First-principles data

| Crystal | Space group | Case | Functional | Remark | Result | measured |
|---|---|---|---|---|---|---|
| CaCl2-type calcium dibromide | - | - | B3LYP | - | theoretical band gap 5.91 eV | - |
| wurtz-stannite CdLi₂GeS₄ | - | - | BEEF-vdW | - | theoretical lowest direct bandgap 2.34 eV | band gap = 3.05 eV (powder, diffuse reflectance) |
| monoclinic VAlTe₂O₈ | P2₁/c | geometry optimized at the r²SCAN+rVV10 level | PBE0 | - | theoretical lowest direct bandgap 4.69 eV | band gap = 2.9 eV (UV-vis diffuse reflectance) |
| wurtz-kesterite SnZnLi₂Se₄ | - | geometry: r2SCAN | r2SCANh | - | theoretical band gap 2.62 eV | band gap = 2.0 eV (powder, diffuse reflectance) |
| monoclinic FeK₂Ge₃Se₈ | P2₁ | - | LAK | - | Fe spin magnetic moment ms 3.44 μB | - |
| tetragonal Re-Al compound Re₂Al | I4/mmm | - | PBE | - | E_form -0.25 eV/atom | - |
| tetragonal AuCsCl₃ perovskite | - | geometry optimized at the r²SCAN+rVV10 level | G0W0 from PBE | - | theoretical lowest direct bandgap 1.15 eV | - |
| trigonal strontium niobium oxide (Sr₅Nb₄O₁₅) | P3̄c1 | - | revPBE | of the electrons alone, at long wavelengths | refractive index 2.19; double refraction 0.154 | - |
| CsCl-type CoHf | - | - | PBE+D3 | - | lattice parameter along the a axis 3.134 angstrom | a = 3.164 Å (CsCl type) |
| 2H-molybdenum(IV) selenide | P6₃/mmc | - | r2SCAN0 | - | E_form -0.79 eV/atom | formation enthalpy = -234.4 kJ/mol (298 K, fluorine combustion calorimetry) |
| FeB-type lanthanum monosilicide | - | - | revTPSS | - | lattice parameter along the a axis 8.395 angstrom; unit cell dimension b 3.986 angstrom; cell length c 6.019 angstrom | a = 8.392, b = 3.999, c = 6.062 Å (X-ray diffraction, on the paper's own axes) |
| gamma-cuprous iodide | F4̄3m | - | HSE06 | - | θD 176 K | Debye temperature = 181 K (zincblende) |
| orthorhombic strontium gallium sulfide (SrGa₂S₄) | Fddd | - | revPBE+D3 | - | E_form -1.26 eV/atom | - |
| inverse spinel cobalt ferrite | Imma | - | HSE06 | in the model cell's axes, which needn't be the real crystal's | stiffness matrix element C11 318 GPa; stiffness matrix element C12 121 GPa; stiffness matrix element C13 153 GPa; stiffness matrix element C33 272 GPa; stiffness matrix element C44 84.3 GPa; stiffness matrix element C66 57.5 GPa | - |
| cubic spinel cadmium dichromium tetraoxide | - | lattice parameters and atomic positions from r2SCAN+U | r2SCAN+U with independent particles and G0W0's gap, at 589 nm | - | refractive index 2.23; double refraction 0.000 | - |
| trigonal bismuth telluride iodide (BiTeI) | P3m1 | - | r2SCANh | - | optical permittivity ε_opt 9.15 | electronic permittivity = 19 (in the basal plane) |
| InZr₂C MAX phase | P6₃/mmc | - | optB88-vdW | - | stiffness matrix element C33 219 GPa; stiffness matrix element C44 72.3 GPa; stiffness matrix element C66 93.1 GPa | - |
| tetragonal trimanganese tetroxide (Mn₃O₄) | I4₁/amd | - | AM05 | - | volume per atom 10.8 Å³ per atom | volume = 11.21 Å³/atom (diffraction) |
| tetragonal Ag₂KSbS₄ | I4̄2m | - | HSE06, corrected for spin-orbit coupling | - | theoretical band gap 1.71 eV | - |
| monoclinic copper germanium sulphide | - | geometry: r2SCAN | B3LYP | - | theoretical lowest direct bandgap 1.45 eV | band gap = 1.65 eV (powder, 295 K, quantum-efficiency edge) |
| half-Heusler TiNiSn | F-43m | - | PBEsol | - | isotropic shear modulus 74.5 GPa; isotropic modulus of elasticity E 190 GPa; Poisson's ratio of a randomly oriented polycrystal 0.273; stiffness matrix element C11 246 GPa; stiffness matrix element C12 85.6 GPa; stiffness matrix element C13 85.6 GPa | shear modulus = 67.5 GPa (half-Heusler, isotropic polycrystal, printed as c44, RUS), Young's modulus = 171.6 GPa (half-Heusler, polycrystal, RUS), Poisson's ratio = 0.271 (half-Heusler, polycrystal, RUS) |
| α-caesium antimony chloride | P321 | - | r2SCAN+D4 | - | E_form -1.69 eV/atom | - |
| chalcopyrite silver gallium diselenide | - | - | HSE06 | - | B0 55 GPa | bulk modulus = 65 GPa (chalcopyrite) |
| bcc tantalum metal | - | - | B3LYP | - | θD 258 K | Debye temperature = 247 K (bcc, 0 K) |
| AgInTe2 | I-42d | - | SCAN | - | lattice parameter along the a axis 6.467 angstrom; cell length c 12.805 angstrom | a = 6.406, c = 12.56 Å (chalcopyrite) |
| alpha-silver gallate | - | - | r2SCAN+rVV10 | - | B0 166 GPa | bulk modulus = 172 GPa (delafossite, powder, high-pressure X-ray diffraction) |
| plattnerite (lead(IV) oxide) | - | - | r2SCAN+rVV10 | - | lattice parameter along the a axis 4.958 angstrom; cell length c 3.406 angstrom | a = 4.93, c = 3.37 Å (rutile) |
| hexagonal perovskite Ta₄Ba₅O₁₅ | - | - | RPBE | - | lattice parameter along the a axis 5.895 angstrom; cell length c 12.110 angstrom | a = 5.789, c = 11.82 Å (298 K, powder X-ray diffraction) |
| monoclinic indium tribromide (InBr₃) | C2/m | - | LDA | - | volume per atom 29.1 Å³ per atom | volume = 30.33 Å³/atom (diffraction) |
| PtPb | P63/mmc | - | r2SCAN+D3 | - | lattice parameter along the a axis 4.293 angstrom; cell length c 5.496 angstrom | a = 4.26, c = 5.47 Å (B8_1) |
| cubic Laves phase Rh₂Gd | - | - | HSE06 | - | net spin moment 2.31 μB/atom | saturation moment per atom = 2.343 μB (magnetisation in fields up to 50 kOe) |
| Cs3As | P63cm | on the r2SCAN+rVV10 structure | HSE06 with spin-orbit coupling | - | theoretical band gap 0.65 eV | - |